First-principles data

Formula & Symmetry & System & Functional & Remark & Result & expt. \\
\hline
iron antimonate (FeSbO4) & I41md, no. 109 & (001) in-plane biaxial strain of -2.4% & PET-OMat-S (machine-learned potential) & - & volume 11.1 Å³ per atom & - \\
alpha-lithium nitride & - & (0001) in-plane biaxial strain of -2% & r2SCAN+D4 & - & volume 10.4 Å³ per atom & unstrained Li3N (P6/mmm): volume = 11.36 Å³/atom (diffraction) \\
WRu3CoSi5 & P4mm, no. 99 & (001) in-plane biaxial strain of -2.4% & HSE06 & - & volume 11.8 Å³ per atom & - \\
YInPbCl6 & P312, no. 149 & - & SevenNet-0 (machine-learned potential) & - & elastic constant C44 5.72 GPa; Poisson's ratio (Hill average) 0.376; longitudinal speed of sound in a polycrystal 2.621 km/s; transverse speed of sound in a polycrystal 1.167 km/s; elastic Debye temperature 120.1 K & - \\
Rb2MgMnF6 & P4/mmm, no. 123 & - & HSE06 & not the ground state & volume 14.5 Å³ per atom & - \\
Ag2In3Sn & C2/m, no. 12 & - & optB88-vdW & - & formation energy 0.08 eV per atom & - \\
TaMoO5 & P4/nmm, no. 129 & - & PBEsol+SOC & - & density of states within about 0.4 eV of the Fermi level 0.349 states/eV per atom & - \\
TlInSn2Bi2 & Cm, no. 8 & - & PBEsol & doubtful & density of states within about 0.4 eV of the Fermi level 0.482 states/eV per atom & - \\
ordered InAs0.25Sb0.75 & Pc, no. 7 & - & PBEsol & - & energy relative to the Pmm2 order -0.015 meV/atom & - \\
ScHf2NbC4 & P2/m, no. 10 & - & PET-OMAD-S (machine-learned potential) & - & lowest optical phonon at the zone centre (negative if imaginary) 134.9 cm⁻¹ & - \\
LaBiCu2O4 & P-3m1, no. 164 & - & WC & - & bulk modulus 109 GPa & - \\
La4CoAg2 & C2/m, no. 12 & under an applied pressure of 8 GPa & PBEsol & doubtful: the average over energy may be far from the value at the Fermi level itself, and can even change the other way & density of states within about 0.2 eV of the Fermi level 0.923 states/eV per atom & - \\
TiRh2Al5 & P2/m, no. 10 & - & MACE-MPA-0 (machine-learned potential) & - & bulk modulus 141 GPa & - \\
neptunium trifluoride (NpF3) & P63/m, no. 176 & - & r2SCAN+SOC & - & largest spin moment on one atom 3.848 μB; largest orbital moment on one atom, in size 1.077 μB & - \\
TiBi & P213, no. 198 & - & r2SCAN & - & bulk modulus 95 GPa & - \\
BaCu2InS4 & I-42m, no. 121 & - & r2SCAN & - & formation energy -0.95 eV per atom & - \\